Simulation summary

| crystal | space group | system | lab value | method | remark | result |
|---|---|---|---|---|---|---|
| Ag2GaBSSe3 | P1 | +2% biaxial strain in the (001) plane, other dimensions held | - | PBEsol | without LO-TO splitting | top zone-centre optical mode 578 cm-1 |
| rock-salt CaTe | Fm-3m | +1.5% biaxial strain in the (110) plane | unstrained CaTe (Fm-3m): optical gap = 4.1 eV | HSE06 | - | calculated VBM–CBM gap 2.33 eV |
| SnGe | #164 | - | - | WC | - | volume per atom 28.7 A^3/atom |
| ScSn2TaO6 | #38 | - | - | PET-OMAD-S (machine-learned potential) | - | bulk modulus 113 GPa |
| Ti2NbB2 | P4/mbm | on the lattice of Ti2VB2 | - | r²SCAN+SOC | - | DOS within ~0.2 eV of EF 0.778 states/eV per atom |
| Pd5InAs | #123 | - | - | PBEsol | - | phonon contribution to the basal-plane electrical resistivity at 300 K 14.01 μΩ·cm; phonon contribution to the c-axis resistivity at 300 K 8.470 μΩ·cm; λep 0.101; electron mean free path (EMFP) at 300 K 31.62 nm |
| LaPdCu2 | #160 | - | - | r2SCAN | - | formation enthalpy -0.38 eV per atom |
| Mg2SnGeN4 | #82 | - | - | PET-MAD-S 1.6 (machine-learned potential) | without LO-TO splitting | top zone-centre optical mode 703 cm-1 |
| In2Te | #63 | (100) plane strained biaxially by -1% | - | HSE06 | - | calculated VBM–CBM gap 0.00 eV |
| Hg4ZnSeTe4 | #160 | - | - | vdW-DF-cx | - | volume per atom 32.5 A^3/atom |
| FrInTe2 | #194 | - | - | r2SCAN | - | hole effective mass mh* harmonically averaged over directions 0.511 mₑ |
| TlHS | #2 | - | - | AFQMC | - | energy of cohesion 2.627 eV per atom |
| Sr2CN2ClBr | #8 | - | - | HSE06 | - | formation enthalpy -1.61 eV per atom |
| MgBi4O8 | #2 | (001) plane strained biaxially by +1% | - | HSE06 | - | first-shell O bond distance (max.) 2.385 Å; εzz (z normal to the (001) plane) -0.663 % |
| Ag2GeS2Te | #44 | - | - | PBE0-1/3+SOC | - | calculated VBM–CBM gap 2.22 eV |
| MgCd4S2Se3 | #160 | - | - | HSE06 | - | elastic-constant Debye temperature TD 214.4 K |